According to GGA-PBEsol, Ce2MnN2Cl2 (I4/mmm, #139) ([001] axis strained uniaxially by +3%) (remark: doubtful) has a largest spin moment on one atom of 0.509 μB. At the PBEsol+U level, TiVO4 (Cm, #8) ((010) biaxial strain, ε = +1.2%) shows a largest spin moment on one atom of 1.045 μB. When Mn2Sb (Cu2Sb type, P4/nmm) is measured, the ordered moment is 3.87 μB (for Mn, M(II) site). According to WC, Mn2Sb (P4/nmm, #129) (collinear AFM, moments changing sign from one (100) plane to the next) (remark: doubtful: a label or description may not fit the structure that was computed) has a largest spin moment on one atom of 2.205 μB. At the PBE+U level, KMn2Nb3O10 (P4/mmm, #123) shows a largest spin moment on one atom of 4.680 μB. At the WC+SOC level, ordered MnS0.5Se0.5 (C2/m, #12) ([001] axis strained uniaxially by +1.6%) shows a largest spin moment on one atom of 4.083 μB. According to r²SCAN, SrFeInF7 (C2/c) has a largest spin moment on one atom of 3.690 μB. According to r²SCAN, NaPbVO4 (Pnma, #62) has a largest spin moment on one atom of 0.000 μB. According to PBE+U, BaMn4InO7 (Cmc2_1, #36) has a largest spin moment on one atom of 4.460 μB. At the PBE+U level, Ni2CrGaO5 (P6_3/mmc, #194) shows a largest spin moment on one atom of 3.020 μB. At the r²SCAN level, V4AuO10 (C2/m, #12) shows a largest spin moment on one atom of 0.770 μB. When Sr2NiMoO6 (I4/m) is measured, the ordered moment is 1.88 μB (for Ni, at 20 K, by neutron diffraction, on a powder). At the LAK level, Sr2NiMoO6 (Fm-3m, #225) shows a largest spin moment on one atom of 1.699 μB. According to PBE+U, Na2ZnCr2O6 (Fdd2, #43) has a largest spin moment on one atom of 2.040 μB. According to GGA-PBEsol, Li2CoCuO4 (I-4m2, #119) (remark: doubtful) has a largest spin moment on one atom of 1.013 μB. According to LDA, Pr2O3 (P6/mmm) has a largest spin moment on one atom of 1.860 μB. At the PBE+U level, K3LiVO4 (C2/c, #15) shows a largest spin moment on one atom of 0.960 μB. According to GGA-PBE, CrCo2BSi (Cmcm, #63) has a largest spin moment on one atom of 1.170 μB. According to r²SCAN, β-HCrO2 (Pmn2_1, #31) (remark: not the ground state) has a largest spin moment on one atom of 2.922 μB. In the lab, LaCrO3 (Pnma) shows an ordered moment of 2.49 μB (powder, for Cr, neutron diffraction). At the GGA-PBE level, LaCrO3 (Pnma) (spins ferromagnetic) shows a largest spin moment on one atom of 2.341 μB. According to GGA-PBE, YFe4As2 (P4_2/mnm, #136) has a largest spin moment on one atom of 1.910 μB. In experiments on BiFeO3 (R3c), the ordered moment is 3.8 μB (for Fe, approximate). At the PW91 level, R-phase BiFeO3 shows a largest spin moment on one atom of 3.691 μB. According to GGA-PBE, Zr5Co3B (P63/mcm) has a largest spin moment on one atom of 0.000 μB. At the GGA-PBE level, TaTiO4 (P-42_1m, #113) shows a largest spin moment on one atom of 0.620 μB. As measured, Sr2YRuO6 (ordered perovskite) has an ordered moment of 1.85 μB (for Ru, bulk, Type I antiferromagnetic). According to GGA-PBE, Sr2YRuO6 (R-3) has a largest spin moment on one atom of 1.983 μB. At the WC level, VSeO5 (Pnma, #62) shows a largest spin moment on one atom of 0.994 μB.